When Ag2Pt2Ni (R-3m) is calculated with r2SCAN+rVV10, the G is 62 GPa and the E is 167 GPa.
We ran DFT-r2SCAN on Al4Ga3SbAs4P2 (Imm2) and found that its G is 46 GPa and its E is 114 GPa.
We ran r2SCAN+U on Ni2K2Si2O7 (C2/m) and found that its G is 30 GPa and its E is 79 GPa.
We ran DFT-r2SCAN on Ta2Ti7O7N2 (Amm2) and found that its G is 154 GPa and its E is 383 GPa.
We ran DFT-r2SCAN on ThMn12-type Fe12Y (I4/mmm) and found that its G is 67 GPa and its E is 174 GPa.
When MgSc6In7Te14 (R-3) is calculated with r2SCAN+rVV10, the G is 25 GPa and the E is 62 GPa.
When Hf2W3C5 (P63/mmc) is calculated with DFT-r2SCAN, the G is 241 GPa and the E is 581 GPa.
When AgNiLu (Cmcm) is calculated with DFT-r2SCAN, the G is 35 GPa and the E is 93 GPa.
We ran DFT-r2SCAN on MgLi2O2 (P-3m1) and found that its G is 92 GPa and its E is 219 GPa.
We ran r2SCAN+U on Co2O3 (I41/amd) and found that its G is 77 GPa and its E is 201 GPa.
When Sn5Al3Ir8Ta8Li3 (Pmm2) is calculated with DFT-r2SCAN, the G is 93 GPa and the E is 240 GPa.
When Ta7BiO19 (P-6c2) is calculated with DFT-r2SCAN, the G is 36 GPa and the E is 101 GPa.
We ran r2SCAN+U on MgCdFe15Ge7O32 (R3m) and found that its G is 66 GPa and its E is 176 GPa.
We ran r2SCAN+rVV10 on Y2Si2O7 (P2/c) and found that its G is 58 GPa and its E is 152 GPa. Experimentally, Y2Si2O7 (C2/m) has a shear modulus of 65 GPa. Experimentally, Y2Si2O7 (beta (type C), C2/m) has a Young's modulus of 188 GPa (ceramic, 300 K, nanoindentation).
When Hf2PdTe2 (I4/mmm) is calculated with DFT-PBEsol, the G is 36 GPa and the E is 92 GPa.
We ran DFT-r2SCAN on La4GeN2 (Cmcm) and found that its G is 36 GPa and its E is 94 GPa.
When TaBiSrBaO6 (Pc) is calculated with DFT-r2SCAN, the G is 50 GPa and the E is 130 GPa.
We ran DFT-r2SCAN on Be3N2 (Ia-3) and found that its G is 201 GPa and its E is 465 GPa.
When Hg8Mg2SeS9 (P1) is calculated with r2SCAN+rVV10, the G is 18 GPa and the E is 46 GPa.
When V3Mn3O8 (P1) is calculated with DFT-r2SCAN, the G is 46 GPa and the E is 127 GPa.
We ran DFT-r2SCAN on SnHPO3 (Cmce) and found that its G is 6 GPa and its E is 17 GPa.
When AlFe3B4 (Pmmm) is calculated with DFT-r2SCAN, the G is 133 GPa and the E is 325 GPa.
When Mg2GeO4 (Fd-3m) is calculated with DFT-r2SCAN, the G is 109 GPa and the E is 272 GPa. In the lab, it shows a shear modulus of 110 GPa (spinel, single crystal, 298 K).
When AlMnBO4 (Pnma) is calculated with r2SCAN+U, the G is 90 GPa and the E is 232 GPa.
When AlOsTi2 (Fm-3m) is calculated with DFT-r2SCAN, the G is 40 GPa and the E is 112 GPa.
When LiMgCuAl (F-43m) is calculated with DFT-PBEsol, the G is 51 GPa and the E is 123 GPa.
We ran DFT-r2SCAN on Au2Ca5Sb (I4/mcm) and found that its G is 20 GPa and its E is 50 GPa.
We ran r2SCAN+rVV10 on HfScLiRbO3N (Pmma) and found that its G is 70 GPa and its E is 174 GPa.
We ran DFT-r2SCAN on Ir8Ti2CsSb2 (P4/mmm) and found that its G is 66 GPa and its E is 159 GPa.
When Rh4Rb2SiAs3 (P-4m2) is calculated with DFT-r2SCAN, the G is 22 GPa and the E is 55 GPa.
We ran DFT-r2SCAN on Al4As2Se3 (Imm2) and found that its G is 28 GPa and its E is 71 GPa.
We ran DFT-r2SCAN on stannite HgCu2SiTe4 (I-42m) and found that its G is 24 GPa and its E is 63 GPa.